Simulation summary

## ordered In0.5Ga0.5P in Pmn2_1, substitutional Fe impurity at the Ga site (Fe(Ga)), substituted fraction x = 1/8
DFT (PBEsol) results
remark: doubtful: the moment doesn't fit the electron count, so bands are partly filled on this k-mesh
total spin moment per cell: 3.889 μB
largest on-site spin moment: 2.690 μB

## HfZrBr3Cl3 in P31m, substitutional Se impurity at the Cl site (Se(Cl)), dopant: Se, 16.7%
DFT-LDA results
density of states within about 0.4 eV of the Fermi energy: 0.153 states/eV per atom

## L12 La3In in Pm-3m, neutral vacant In site (Va(In)), supercell size: 32 atoms, chemical potential limit: In-rich
PET-MAD-S 1.6 (machine-learned potential) results
E_f: 2.35 eV

## ordered Ge2.5Si0.5N4 in Pm, substitutional Al impurity at the Ge site (Al(Ge)) (site 2 of 5), substituted fraction x = 1/10
DFT (PBEsol) results
remark: doubtful
calculated largest gap near E_F: 2.611 eV

## Cs4Si2AsP3 in Cm
MACE-MPA-0 (machine-learned potential) results
heat of formation: -0.49 eV atom⁻¹

## (11-20) O3-type sodium thiochromite surface, d_slab = 8.8 Å
BLYP results
remark: doubtful: it includes the strain energy of another functional's geometry
surface energy per unit area: 0.66 J/m^2

## rock-salt SrTe in Fm-3m
LAK results
calculated bandgap: 2.26 eV
observed: smallest direct gap = 3.6 eV (optical spectroscopy)

## CuInSnO4 in Imma
DFT (PBEsol) results
heat of formation: -1.26 eV atom⁻¹